PET-MAD-S 1.6 (machine-learned potential) run on Sr6Ca2N4Se (R3m), +1.6% (0001) biaxial strain (remark: without LO-TO splitting) finished: highest phonon wavenumber at q = 0 (without LO–TO splitting) = 415 1/cm
PBEsol run on Li2O (Fm-3m), +0.5% uniaxial strain along [001] finished: softest optical mode frequency at q = 0 (negative if unstable) = 447.8 1/cm, κl,avg (300 K) = 20.15 W m-1 K-1, κ_lat ⊥ c at 300 K = 20.11 W m-1 K-1, lattice thermal conductivity parallel to c (300 K) = 20.22 W m-1 K-1, average κL at 300 K (isotopically pure) = 20.80 W m-1 K-1
mBEEF run on KTlPb2Cl6 (R3), +2% biaxial strain in the (10-10) plane finished: calculated band gap Eg = 3.52 eV
PBEsol run on YC2 (P6/mmm) finished: density = 6.522 g/cm^3, average nearest-neighbor distance = 1.982 Å, cell parameter a = 2.917 Å, lattice parameter c = 3.902 Å, mean C-site bond distance (CN = 3) = 1.684 Å; vs experiment: YC2 (CaC2 type, I4/mmm): density = 4.528 g/cm³
LDA run on TlHSe (I4mm) finished: electron effective mass m* = 0.26 mₑ
PBEsol run on PtNiCu2 (I-4m2) (remark: doubtful) finished: Fermi-surface average of vF = 1.880 10⁵ m/s
GFN1-xTB (tight binding) run on 1T-PtS2 (P-3m1) (remark: doubtful: it relaxed to a cell whose proportions differ from the given one's by over 8%) finished: average volume per atom = 16.1 Å3/atom; vs experiment: volume = 18.26 Å³/atom (diffraction)
SevenNet-0 (machine-learned potential) run on Cd4HgSSeTe3 (Cm) finished: compression modulus = 35 GPa
PBEsol+DMFT run on Co5Al3 (Im-3m) finished: calculated band gap Eg = 0.00 eV
PET-MAD-S 1.6 (machine-learned potential) run on In2Ga3P4Sb (R3m) finished: softest optical mode frequency at q = 0 (negative if unstable) = 39.13 1/cm
rSCAN run on antifluorite magnesium silicide, -1.5% (110) biaxial strain finished: average volume per atom = 20.5 Å3/atom; vs experiment: unstrained Mg2Si (Fm-3m): volume = 21.34 Å³/atom (diffraction)
PBEsol run on SrCaGe2Se4 (P2/m), -1.2% biaxial strain in the (001) plane finished: E_strain = 1.908 meV per atom, average in-plane normal stress (+ tensile, − compressive) = -1.041 GPa
r2SCAN run on Cu2SnS3 (dicopper tin trisulfide) (Imm2), +2% (001) biaxial strain finished: D(E) averaged from about 0.2 eV below to about 0.2 eV above EF = 0.052 states/eV per atom, E_strain = 3.961 meV per atom, average in-plane normal stress (+ tensile, − compressive) = 1.569 GPa
MVS run on LuBiO4 (C2/c) finished: electron effective mass m* = 0.32 mₑ
HSE06 run on MgZn4Se5 (I-4m2) (remark: without LO-TO splitting) finished: highest phonon wavenumber at q = 0 (without LO–TO splitting) = 336 1/cm
PET-OMAD-S (machine-learned potential) run on InGaPBi (P2221) finished: compression modulus = 50 GPa
rMS-RPBEl run on Sn2Si3 (Imm2), pressure: 4.5 GPa finished: D(E) averaged from about 0.2 eV below to about 0.2 eV above EF = 0.065 states/eV per atom
r2SCAN run on Ru2NiAl3 (Cmmm) finished: softest optical mode frequency at q = 0 (negative if unstable) = 153.6 1/cm
r2SCAN run on AgZn3InS5 (P1) finished: average volume per atom = 21.4 Å3/atom
r2SCAN+rVV10 run on Au3Pd (P63/mmc) finished: formation energy from the elements = -0.08 eV per atom; vs experiment: Au3Pd (alloy, Fm-3m): formation enthalpy = -32 kJ/mol (298 K, direct reaction calorimetry)
PBEsol run on WPt (P-1) finished: intrinsic resistivity at 300 K = 12.7 micro-ohm cm
PBEsol run on Nb2Fe3Co (R-3m) finished: elastic stiffness constant C13 = 148.1 GPa, elastic stiffness constant C33 = 388.5 GPa, elastic stiffness constant C44 = 108.8 GPa, maximum local spin moment = 1.023 μB, isotropic Poisson ratio (VRH) = 0.286, isotropic aggregate VP = 6.591 km/s
LDA run on Sn2PbSi5 (P-42m), in the unit cell of Sn2GeSi5 finished: calculated band gap Eg = 0.00 eV
OFR2 run on MgCu2Zn3 (Cmmm) finished: D(E) averaged from about 0.4 eV below to about 0.4 eV above EF = 0.287 states/eV per atom